Calculated properties

tetragonal Ti2Ag (space group I4/mmm, No. 139)
functional: AM05
formation energy: -0.07 eV/atom
measured: formation enthalpy = -6.901 kJ/mol, or -0.02384 eV/atom (powder, direct synthesis calorimetry)

MgCdSSe (space group P4/mmm)
functional: revTPSS
formation energy: -0.95 eV/atom

Ga2TeSe (space group P4mm)
functional: MACE-MPA-0 (machine-learned potential)
formation energy: -0.33 eV/atom

orthorhombic Na3VS2Se2 (space group Fmm2, No. 42)
functional: r²SCAN+rVV10
formation energy: -1.18 eV/atom

cubic Ca6ZrSe8 (space group Fm-3m, No. 225)
functional: r²SCAN+D3(BJ)-ATM
remark: doubtful: it includes the strain energy of another functional's geometry
formation energy: -2.19 eV/atom

tetragonal ZrNiSi (space group P4/nmm, No. 129)
functional: SCAN
formation energy: -0.92 eV/atom

orthorhombic In3Al2P3Sb2 (space group Imm2, No. 44)
functional: r2SCAN meta-GGA
formation energy: -0.37 eV/atom

monoclinic Cs2GaScO4 (space group P2/m, No. 10)
functional: MACE-MPA-0 (machine-learned potential)
formation energy: -2.05 eV/atom

tetragonal Ga5AsSb4 (space group I-4m2, No. 119)
functional: PET-MAD-S 1.6 (machine-learned potential)
formation energy: -0.26 eV/atom

rhombohedral Hg5S2Se3 (space group R3m, No. 160)
functional: r²SCAN+SOC
formation energy: -0.26 eV/atom

tetragonal Cu2VS4 (space group P-42m, No. 111)
functional: optB88-vdW
remark: doubtful: it includes the strain energy of another functional's geometry
formation energy: -0.63 eV/atom

Ti5Fe (space group P4/mmm)
functional: MACE-MPA-0 (machine-learned potential)
formation energy: -0.10 eV/atom

rhombohedral VMo2N3 (space group R32, No. 155)
functional: OFR2
formation energy: -0.87 eV/atom

orthorhombic BaCdF4 (space group Cmc2_1, No. 36)
functional: vdW-DF3-opt2
remark: doubtful: it includes the strain energy of another functional's geometry
formation energy: -3.11 eV/atom

rhombohedral Ru2GeO (space group R3m, No. 160)
functional: r²SCAN+rVV10
formation energy: -0.19 eV/atom

tetragonal In5PSb4 (space group I-4, No. 82)
functional: vdW-DF-cx
formation energy: -0.07 eV/atom